Calculated properties

PBEsol run on TaMn3Cr2 (No. 65) finished: formation energy from the elements = 0.01 eV per atom
PBEsol run on Ta3Mo2Rh (110) (No. 123), 9.1 Å thick layer finished: specific surface energy = 2.77 J/m^2
SevenNet-0 (machine-learned potential) run on Cr3W3Pt2 (No. 155) finished: B0 = 268 GPa
r2SCAN run on LaCuCdAs2 (No. 156) finished: computed largest Eg near the Fermi energy = 0.315 eV, computed HOMO-LUMO gap = 0.315 eV
HSE06 run on ordered ZnS0.375Se0.5Te0.125 (No. 156), In dopant on a Zn site (site 2 of 8), 1 out of 24 (remark: doubtful: it includes the strain energy of another functional's geometry) finished: substitution energy = 2.03 eV
PBEsol+DMFT run on corundum-type V2O3 (No. 167) finished: maximum dynamically screened moment of a d shell in the paramagnetic state = 1.612 μB, largest instantaneous d-electron local moment = 2.057 μB
EAM (force field) run on W2Mo9 (C2/m) (remark: without LO-TO splitting) finished: highest phonon wavenumber at q = 0 (without LO–TO splitting) = 278 cm⁻¹
HSE06+D3(BJ) run on HfNbS2Te2 (No. 10) finished: near-Fermi-level density of states (DOS, window half-width ≈ 0.2 eV) = 0.445 states/eV per atom
PBEsol run on IrAgCu2Al4 (P3m1), neutral Ir-on-Al antisite (next to 6 Al, 4 Cu and 3 Ir), 32-atom cell, from the pure elements finished: E_form = 1.34 eV
r2SCAN run on Ti2CSb (No. 166), B dopant on a C site, 1 out of 7 finished: substitution energy = 0.83 eV
PBEsol run on MnNiP (No. 189), Pt dopant on a Ni site, 16.7% Pt substitution finished: cell parameter a = 5.874 Å, cell length c = 3.442 Å, mean distance between the dopant and its 4 nearest neighbours = 2.352 Å, per-atom volume change ΔV/V0 = 3.939 %
r2SCAN run on Cd2Ge2P3As (C2) finished: hole effective mass mh* harmonically averaged over directions = 0.155 mₑ, GH = 36.94 GPa, Young's modulus (Voigt–Reuss–Hill average) = 94.44 GPa, polycrystalline Poisson's ratio ν (Hill average) = 0.278, polycrystalline longitudinal elastic wave velocity vl = 4.991 km/s, speed of sound (shear waves, polycrystal) = 2.767 km/s
r2SCAN+rVV10 run on HfSn2S4Se2 (C2/m), sheet, 1 layer (remark: doubtful: it includes the strain energy of another functional's geometry) finished: formation energy from the elements = -0.83 eV per atom
r2SCAN run on MnAu3 (0001) (No. 194), 4.7 Å thick layer (remark: not the ground state) finished: near-Fermi-level density of states (DOS, window half-width ≈ 0.2 eV) = 0.384 states/eV per atom, largest atomic spin magnetic moment = 4.492 μB
HSE06 run on ordered Zn0.75Hg0.25Se (No. 8) finished: formation energy from the elements = -0.71 eV per atom
HISS run on SrPt2ZnGe (100) (No. 119), 4.3 Å thick layer finished: computed energy band gap = 0.00 eV
vdW-DF3-opt1 run on CuHgSI (No. 33), neutral S self-interstitial, 32-atom cell, μi = μi(pure element) (remark: doubtful: it includes the strain energy of another functional's geometry) finished: E_form = 0.73 eV
r2SCAN run on BaPdGaGe2 (No. 42) finished: near-Fermi-level density of states (DOS, window half-width ≈ 0.4 eV) = 0.366 states/eV per atom
MS-B86bl run on Mo2NiAl9 (P1), neutral Al vacancy (site 1 of 5), 36-atom cell finished: near-Fermi-level density of states (DOS, window half-width ≈ 0.4 eV) = 0.481 states/eV per atom
HISS run on ordered CdSe0.2Te0.8 (010) (No. 44), 11.3 Å thick layer finished: ionisation energy = 6.04 eV
r2SCAN run on GaAl2PSb2 (No. 8), neutral Sb antisite on the P site, 30-atom cell, μi = μi(pure element) finished: E_form = 0.71 eV
r2SCAN+rVV10 run on ZrRuSi (No. 11) finished: volume per atom = 16.0 Å3/atom; vs measured: ZrRuSi (P-62m): volume = 15.78 Å³/atom (diffraction)
PBEsol run on Sr2Pt4Ga3Bi (No. 21), Sn dopant on a Ga site (4-fold site), 1 out of 9 finished: near-Fermi-level density of states (DOS, window half-width ≈ 0.4 eV) = 0.438 states/eV per atom
r2SCAN+D3(BJ) run on Sr2TeI2 (No. 164), Se dopant on a Te site, 1 out of 7 finished: cell parameter a = 4.713 Å, cell length c = 10.83 Å, mean distance between the dopant and its 6 nearest neighbours = 3.217 Å, per-atom volume change ΔV/V0 = -1.195 %